Calculated properties

Q: What does r²SCAN give for a trigonal CoSrAsO6(11-20) slab in P312, no. 149 (7.3 Å film)?
A: The E_vac − E_CBM is 6.32 eV.

Task: estimate the r²SCAN result for the (010) surface of TlTaSe3 in Pnma (7.2 Å film).
Answer: E_vac − E_CBM 4.01 eV

Task: estimate the PBEsol result for a trigonal Zr2HfS6(11-20) slab in P-3m1, no. 164 (7.0 Å film).
Answer: E_vac − E_CBM 4.83 eV

Q: What does rMS-RPBEl give for a monoclinic Li2TeS3(0 0 1) slab in P2_1/c, no. 14 (7.7 Å film)?
A: The E_vac − E_CBM is 4.13 eV.

Task: estimate the HSE06 result for a trigonal AgCsTeCl6(11-20) slab in P312, no. 149 (3.5 Å film) (remark: doubtful: a missing or small moment may come from starting with too little spin, or none).
Answer: E_vac − E_CBM 5.86 eV

Q: What does rev-vdW-DF2 give for a nanosheet of monoclinic Sn3Hf2S9Se in Cm, no. 8 (1 layer)?
A: The E_vac − E_CBM is 5.50 eV.

Q: What does PBEsol give for an orthorhombic Al5P3Sb2(1 0 0) slab in Imm2, no. 44 (4.1 Å film)?
A: The E_vac − E_CBM is 3.80 eV.

Q: What does PBEsol give for an orthorhombic GaIn2P2Sb(0 1 0) slab in Imm2, no. 44 (18.8 Å film)?
A: The E_vac − E_CBM is 4.02 eV.

Q: What does mBEEF give for the (11-20) surface of LiCaSn in P-6m2 (9.7 Å film)?
A: The E_vac − E_CBM is 3.50 eV.

Q: What does LDA give for the (001) surface of BaCdS2 in Pnma (20.7 Å film)?
A: The E_vac − E_CBM is 4.13 eV.

Q: What does TPSS give for a neutral Sn antisite on the S site (3-fold site) in a sheet of tin sesquisulfide (Sn2S3) (30-atom cell) (remark: doubtful)?
A: The E_vac − E_CBM is 5.03 eV.

Task: estimate the TM result for a monoclinic ZnCu2SiS3Te(0 1 0) slab in Cm, no. 8 (11.3 Å film).
Answer: E_vac − E_CBM 3.88 eV

Q: What does LDA give for a baddeleyite titanium dioxide(0 1 0) slab (7.3 Å film)?
A: The E_vac − E_CBM is 4.21 eV.
Measurements on TiO2 (rutile, P42/mnm) find an electron affinity of 4 eV.

Task: estimate the PBEsol result for a trigonal Cu2ScYO4(11-20) slab in P-3m1, no. 164 (5.0 Å film).
Answer: E_vac − E_CBM 2.03 eV

Task: estimate the PBEsol result for a monoclinic HgCd4S3Te2(0 1 0) slab in Cm, no. 8 (4.3 Å film).
Answer: E_vac − E_CBM 3.67 eV

Q: What does vdW-DF-C09 give for a Br dopant on an I site in a sheet of MnCa2I6 (1 in 24)?
A: The E_vac − E_CBM is 4.16 eV.

Task: estimate the LDA result for a sheet of Bi5SbS2Te7 in Cm (1 layer).
Answer: E_vac − E_CBM 4.69 eV

Task: estimate the MS0 result for a S dopant on a Se site (site 2 of 4) in a sheet of Mo2WSe4Te2 (1 in 12) (remark: doubtful).
Answer: E_vac − E_CBM 4.15 eV

Task: estimate the r²SCAN result for a monoclinic RuAsSe(1 0 0) slab in P2_1, no. 4 (11.2 Å film).
Answer: E_vac − E_CBM 5.00 eV

Task: estimate the r²SCAN result for a (100) film of Na4InBr5 (about 14 Å thick ({310} on the underlying cubic axes), with K for the outermost Na).
Answer: E_vac − E_CBM 1.23 eV

Q: What does HSE06 give for a hexagonal BiCuBa(11-20) slab in P-6m2, no. 187 (4.6 Å film)?
A: The E_vac − E_CBM is 2.31 eV.

Q: What does LDA give for the (110) surface of SnSe in I4/m (12.1 Å film)?
A: The E_vac − E_CBM is 4.25 eV.
When SnSe (orthorhombic (GeS-type, Pnma)) is measured, the electron affinity is 4.03 eV ((100) face, photoemission plus optical absorption).

Q: What does r²SCAN give for the (110) surface of GeSi2 in I41/amd (8.3 Å film, hydrogen-capped)?
A: The E_vac − E_CBM is 3.46 eV.

Task: estimate the r²SCAN+rVV10 result for a monoclinic NbBiBa2O6(0 1 0) slab in C2/m, no. 12 (9.0 Å film).
Answer: E_vac − E_CBM 3.50 eV

Task: estimate the TASK result for a (1 0 0)-oriented surface of tetragonal magnesium sulfide (MgS) in P4_2/mnm, no. 136 (10.2 Å film).
Answer: E_vac − E_CBM 1.38 eV

Q: What does rVV10 give for a nanosheet of orthorhombic SnZrS4 in Pmc2_1, no. 26 (1 layer)?
A: The E_vac − E_CBM is 6.47 eV.

Task: estimate the r²SCAN result for the (110) surface of Cs2SrZn2Se4 in C2/m (12.2 Å film).
Answer: E_vac − E_CBM 2.57 eV

Q: What does HSE12s give for an orthorhombic CdPb2SSe2(0 1 0) slab in Imm2, no. 44 (8.9 Å film)?
A: The E_vac − E_CBM is 3.34 eV.

Q: What does r²SCAN+D3(BJ) give for a tetragonal HgAg2GeSe4(1 0 0) slab in I-42m, no. 121 (5.9 Å film)?
A: The E_vac − E_CBM is 4.48 eV.

Q: What does HSE06 give for the (001) surface of AuAlS2 in C2/c (5.8 Å film)?
A: The E_vac − E_CBM is 3.51 eV.

Q: What does PBEsol give for an orthorhombic IrPTe(0 0 1) slab in Pbca, no. 61 (6.1 Å film)?
A: The E_vac − E_CBM is 4.31 eV.

Task: estimate the vdW-DF2 result for a (10-10)-oriented surface of cadmoselite (cadmium selenide) (11.2 Å film).
Answer: E_vac − E_CBM 4.79 eV
In experiments on CdSe (P63mc), the electron affinity is 4.95 eV (approximate value).